Simulation summary

crystal  symmetry  system  method  remark  computed energy gap [eV]  lab value
NpOI  P4/nmm  -  r2SCAN+D3(BJ)  doubtful  0.00  -
Pt4SeS5Te2  P1  -  rVV10  -  0.00  -
intermetallic Ta10W  C2/m  -  HSE06 hybrid DFT  -  0.00  -
ZnAg2SiO4  I-4  (100)-oriented surface, 4.9 Å film  r2SCAN meta-GGA  -  2.00  -
yttrium iron germanide (YFeGe)  I4/mmm  (100)-oriented surface, 4.0 Å film  HSE06 hybrid DFT  -  0.00  -
In2PAs  Pmn21  (010) surface, 17.0 Å film  MGGAC  -  1.62  -
MgCd4Se5  -  (010) film, about 9 Å thick ({110} on the underlying cubic axes), with Te for the outermost Se  HSE06 hybrid DFT  -  2.25  -
TaCs2Cl4I2  I4/mmm  -  HSE06 hybrid DFT  doubtful: a missing or small moment may come from starting with too little spin, or none  0.00  -
alpha-cristobalite BeF2  P41212  -  TPSS  -  8.64  -
palladium tin selenide (PdSnSe3)  P21/m  -  optB88-vdW  -  0.00  -
intermetallic LaRh2  P63/mmc  (10-10)-oriented surface, 13.9 Å film  HSE06 hybrid DFT  -  0.00  bulk LaRh2 (Fd-3m): band gap = 0 eV (a metal, no gap)
intermetallic Mg2Y3Sc  P4/mmm  -  HLE17  -  0.00  -
RbLiRuF6  P312  -  r2SCAN meta-GGA  -  0.71  -
iridium rhodium phosphide (IrRhP4)  Pc  -  HSE06 hybrid DFT  -  1.09  -
intermetallic CaIn2Ir4Sn4  I-42m  (001)-oriented surface, 14.5 Å film  optB88-vdW  -  0.00  -
cesium silver selenide (CsAgSe4)  P212121  (001)-oriented surface, 13.9 Å film  r2SCAN meta-GGA  -  1.54  bulk CsAgSe4 (P212121): band gap = 1.63 eV (optical diffuse reflectance)
In6TeS2Se3  Cm  -  HSE06+D3(BJ)  -  1.26  -
Zn4CdSe2Te3  Cm  (010)-oriented surface, 6.3 Å film  HISS  -  2.89  -
VFr2OF5  I4mm  (100)-oriented surface, 6.3 Å film  HSE06 hybrid DFT  -  5.04  -
barium nitride (BaN6)  P21/m  (010)-oriented surface, 6.5 Å film  HSE06 hybrid DFT  -  4.92  -
intermetallic CrRh2Pt3  Cm  -  r2SCAN meta-GGA  doubtful  0.00  -
intermetallic Sc4FeCu3  Pmmm  -  GGA-PBEsol  -  0.00  -
niobium selenide (Nb2Se)  -  thin (100)-oriented layer, about 14 Å thick, with Sb for the outermost Nb  HSE06 hybrid DFT  -  0.00  -
intermetallic Y6CoCu5  Immm  (001)-oriented surface, 14.4 Å film  r2SCAN+rVV10  -  0.00  -
intermetallic Pd5Au4Ag2  P-1  -  r2SCAN+SOC  -  0.00  -
uranium chromium oxide (UCrO4)  P21/c  (001)-oriented surface, 5.3 Å film  r2SCAN meta-GGA  doubtful  0.78  -
tin telluride (SnTe2)  P-3m1  (0001)-oriented surface, 11.4 Å film  HISS  -  0.00  -
VB3  C2/m  (001) surface, 5.5 Å film  HSE06 hybrid DFT  -  0.00  -
intermetallic Pt6Ni5Al  C2/m  (100)-oriented surface, 6.5 Å film  HSE12  -  0.00  -
CuAuB2S4  P1  -  PBE0  -  2.63  -
NbTaBiAlO8  P2  -  r2SCANh  -  3.53  -
intermetallic SrPd2Bi  Pna21  (010)-oriented surface, 9.7 Å film  WC  -  0.00  -